DFT results

* ReSSe in P-6m2, on the lattice of WSSe: PBE+D3(BJ) N(E) within ~0.2 eV of EF 0.852 states/eV per atom, degree of spin polarisation around EF 12.59 %, largest on-site spin moment 0.322 Bohr magnetons
* NaAgO2 in C2/m, +3% shear strain between [010] and [100]: PET-OMat-S (machine-learned potential) lowest Γ-point phonon frequency excluding acoustic modes (imaginary reported as negative) 117.0 cm-1
* tetragonal SrZrO3 in I4/mcm: PBEsol crystallographic density Dx 5.512 g cm⁻³, average distance from each atom to its closest neighbor 2.183 Å, a-axis lattice constant 5.734 Å, c 8.314 Å, minimum distance from Zr to any other atom 2.079 Å; vs measured: density 5.3 g/cm³ (tetragonal perovskite, 1173 K, theoretical density), a = 5.85, c = 8.295 Å (tetragonal, high-temperature form, above 900 C)
* In2PAs in P-4m2, +1.5% uniaxial strain along [001]: LDA lowest Γ-point phonon frequency excluding acoustic modes (imaginary reported as negative) 56.83 cm-1
* Ni2PtPd in I4/mmm: EAM (force field) B0 200 GPa
* Na5LiSe6 in P-62m, -0.8% uniaxial strain along [001]: PET-MAD-S 1.6 (machine-learned potential) average volume per atom 25 Å^3/atom
* NaCl-type InAs: r2SCAN average volume per atom 23 Å^3/atom; vs measured: InAs (F-43m): volume 27.79 Å³/atom (diffraction)
* Y2MgP2Br2 in R3m: TPSS (remark: doubtful: it includes the strain energy of another functional's geometry) E_f -1.4 eV/atom
* Pd2LiBi in Fm-3m: PBE E_f -0.4 eV/atom
* AlSb: r2SCAN ν (Hill average) 0.257, empirically estimated Vickers hardness 4.882 GPa, longitudinal sound velocity vl (polycrystalline) 4.864 km s⁻¹, aggregate shear-wave velocity VS 2.782 km s⁻¹, Debye temperature (elastic) 297.6 K; vs measured: Poisson's ratio 0.268 (isotropic average of measured elastic constants), Knoop hardness 4 GPa, longitudinal speed of sound 4.85 km/s (298 K), transverse speed of sound 2.84 km/s, Debye temperature 295 K (sphalerite, 300 K)
* Sc2Ge2O5 in P-3m1: rVV10 mh* (harmonic average over directions) 1.825 m₀
* GeSiCSn in Pmn21, +2% uniaxial strain along [001], other dimensions held: PBEsol average distance from each atom to its closest neighbor 2.091 Å, minimum first-shell distance around C 1.887 Å, largest C–ligand distance in the first coordination shell 1.887 Å
* cubic Ba2BiTaO6 in Fm-3m: PBE average electron effective mass 0.68 m₀
* In3Ga2AlP6 in Cm, -1% uniaxial strain along [100]: r2SCAN largest Ga–ligand distance in the first coordination shell 2.431 Å, avg. transverse strain εT 0.233 %
* CsCr2P2 in I4/mmm: PET-OMat-S (machine-learned potential) arithmetic mean of the Voigt and Reuss shear moduli 22.48 GPa, Hill-averaged Young's modulus 53.37 GPa, elastic modulus C11 73.33 GPa, elastic modulus C12 24.22 GPa, elastic modulus C13 8.42 GPa, elastic modulus C33 42.04 GPa
* MoCoNi in P3m1: r2SCAN (remark: doubtful) average volume per atom 13 Å^3/atom
* ScPb2BiO6 in Amm2: SevenNet-0 (machine-learned potential) average volume per atom 15 Å^3/atom
* Ga6N5P in P3m1: PBEsol N(E) within ~0.4 eV of EF 0.047 states/eV per atom
* MnFeAlAs in P21, -1% uniaxial strain along [100]: WC N(E) within ~0.2 eV of EF 0.578 states/eV per atom, degree of spin polarisation around EF -58.65 %, largest on-site spin moment 2.044 Bohr magnetons
* Pb2SnTiO6 in Amm2: SevenNet-0 (machine-learned potential) average volume per atom 14 Å^3/atom
* CuInSe2 in Pmn21, -2% biaxial strain in the (010) plane: SevenNet-l3i5 (machine-learned potential) E(ε) − E(0) 4.880 meV per atom, mean in-plane stress σ∥ (positive = tensile) -1.492 GPa
* Co3Pd2Si10 in C2/m: MACE-MPA-0 (machine-learned potential) elastic modulus C44 56.79 GPa, ν (Hill average) 0.368, longitudinal sound velocity vl (polycrystalline) 6.776 km s⁻¹, aggregate shear-wave velocity VS 3.096 km s⁻¹, Debye temperature (elastic) 429.0 K
* CdSc2S4 in I-4: SCAN computed min. direct gap 3.082 eV; vs measured: CdSc2S4 (spinel, Fd-3m): band gap 2.3 eV
* C15 NaAu2: WC N(E) within ~0.2 eV of EF 0.228 states/eV per atom